Computed values

Q: What does HSE06 give for CO2 [P42/mnm, tetragonal] (under 2 GPa)?
A: The computed E_gap is 8.50 eV.

Q: What does PBEsol give for CdGeRb2Se4 [I-4, tetragonal]?
A: The average volume per atom is 31.5 Å3/atom.

Q: What does HSE06 give for HfMn4Ti [P-3m1, trigonal]?
A: The computed E_gap is 0.00 eV.

Task: estimate the PET-MAD-S 1.6 (machine-learned potential) result for CuPd2Sn4 [R-3m, rhombohedral].
Answer: C44 30.15 GPa, ν_VRH 0.371, longitudinal sound velocity v_l (polycrystalline) 3.694 km/s, shear sound speed (polycrystalline) 1.674 km/s and Debye temperature from elastic constants 204.0 K

Q: What does PBEsol give for Fe3Al4 [C2/m]?
A: The average volume per atom is 13.1 Å3/atom.

Q: What does r2SCAN give for Al6As5BP2 [Imm2, orthorhombic]?
A: The effective mass of electrons is 0.35 m0.

Task: estimate the HSE06 result for B2FeOs2Zr [Cmmm, orthorhombic] (spin spiral with a rotation angle of 120°).
Answer: density of states within about 0.4 eV of the Fermi energy 0.300 states/eV per atom and max. atomic spin moment m_s 2.331 μ_B

Task: estimate the vdW-DF3-opt1 result for PdSiTi [Pnma, orthorhombic].
Answer: average volume per atom 14.6 Å3/atom

Q: What does HISS give for LaPSbY [R3m, rhombohedral]?
A: The B_0 is 72 GPa.

Task: estimate the PET-OMat-S (machine-learned potential) result for antifluorite Cl6K2Sn.
Answer: longitudinal sound velocity v_l (polycrystalline) 2.741 km/s, shear sound speed (polycrystalline) 1.527 km/s and Debye temperature from elastic constants 163.0 K

Q: What does PBEsol give for Pb3Mg2Se5 [R-3m] (+2% biaxial strain in the (11-20) plane, other dimensions held)?
A: The strain energy is 7.825 meV/atom and the average of the two in-plane principal stresses (tension taken as positive) is 2.439 GPa.

Task: estimate the GFN1-xTB (tight binding) result for MoWZr2S8 [P3m1] (remark: doubtful: it relaxed to a cell whose proportions differ from the given one's by over 8%).
Answer: computed smallest valence-to-conduction band gap at the same k-point 0.563 eV

Task: estimate the rVV10 result for C4H5BrClN3 [P-1, triclinic] ((001)-plane biaxial strain: +4.5%, cell clamped out of plane) (remark: doubtful).
Answer: effective mass of electrons 3.93 m0

Task: estimate the rVV10 result for C2H6Se6 [P21/c, monoclinic] (under 2 GPa) (remark: doubtful: the gap is so narrow that the bands may be crossed or inverted).
Answer: computed E_gap 0.04 eV

Task: estimate the MACE-MPA-0 (machine-learned potential) result for Al4W5 [I4/mmm, tetragonal] (remark: without LO-TO splitting).
Answer: highest optical phonon frequency at Γ 292 cm^-1

Q: What does MACE-MPA-0 (machine-learned potential) give for Cs2RuI6 [Fm-3m]?
A: The longitudinal sound velocity v_l (polycrystalline) is 1.584 km/s, the shear sound speed (polycrystalline) is 0.797 km/s and the Debye temperature from elastic constants is 75.15 K.

Task: estimate the optB88-vdW result for Br6CrCs2 [Fm-3m, cubic] (+3% uniaxial deformation along [110], cell otherwise fixed).
Answer: magnetic moment per atom 0.26 μB per atom

Task: estimate the PBEsol result for Al4CoNb2 [Cm, monoclinic] (magnetic moments reversed on every other (001) plane).
Answer: magnetic moment per atom 0.00 μB per atom

Task: estimate the SevenNet-0 (machine-learned potential) result for AlFe6Ga [P4/mmm, tetragonal].
Answer: C44 103.3 GPa and ν_VRH 0.350

Q: What does SevenNet-0 (machine-learned potential) give for CsNaO6Ta2 [Amm2, orthorhombic]?
A: The average volume per atom is 13.6 Å3/atom.

Task: estimate the r2SCAN+D3(BJ) result for BrI [P63/mmc, hexagonal].
Answer: average volume per atom 48.6 Å3/atom

Q: What does r2SCAN give for As3CsMgZn3 [Pmm2, orthorhombic]?
A: The D_calc is 4.985 g/cm3, the mean NN distance is 2.687 Å, the a is 4.198 Å, the length of lattice vector b is 4.281 Å, the c-axis length is 10.72 Å and the mean distance d_avg of the 9 nearest atoms from the Mg site is 2.859 Å.

Q: What does PBEsol give for Fe5Ge [P-3m1, trigonal] ((11-20)-plane biaxial strain: +1%, cell clamped out of plane)?
A: The computed E_gap is 0.00 eV.

In experiments on C22H16N2 (P21/c), the volume is 10.29 Å³/atom (120 K, diffraction).
Q: What does HSE06+D3 give for C22H16N2 [P21/c, monoclinic]?
A: The average volume per atom is 10.2 Å3/atom.